DFT results

Formula; Symmetry; Case; Theory; Remark; Result; measured
β-HgS; F-43m; -; PBEsol; -; elastic Debye temperature 165.4 K; HgS (phase not stated): Debye temperature 152 K (calorimetric, extrapolated to 0 K)
PbMnCa; P4/nmm; -; LDA; not the ground state; net moment 1.3 μB per atom; -
trigonal Te; -; -; PBE+D3; doubtful: the gap is so narrow that the bands may be crossed or inverted; calculated smallest direct gap 0.104 eV; band gap 0.33 eV (hexagonal)
SnSi3; Cmcm; on the lattice of GeSi3; r2SCAN; -; elastic Debye temperature 438.2 K; -
cubic TiBaO3; Pm-3m; under uniaxial strain of -1% in the [001] direction; HSE06; -; calculated band gap 3.2 eV; unstrained TiBaO3 (Pm-3m): band gap 3.41 eV (thermal gap from high-temperature equilibrium conductivity (above 600 C), conductivity minimum vs PO2)
WZ AlAs; -; under uniaxial strain of -0.75% in the [1-100] direction; CHGNet 0.3.0 (machine-learned potential); -; volume 24 Å³ per atom; unstrained AlAs (F-43m): volume 22.67 Å³/atom (diffraction)
NaCl-type YSb; -; -; r2SCAN; without LO-TO splitting; top optical phonon 159 cm⁻¹; -
AlScO3; R3m; -; PBE; -; "density 3.741 g/cm³; mean distance to the nearest neighbour 1.928 Å; lattice constant a 3.231 Å; lattice constant c 17.67 Å; mean distance from the Sc site to its 6 nearest neighbours 2.138 Å"; AlScO3 (perovskite, Pnma): density 4.28 g/cm³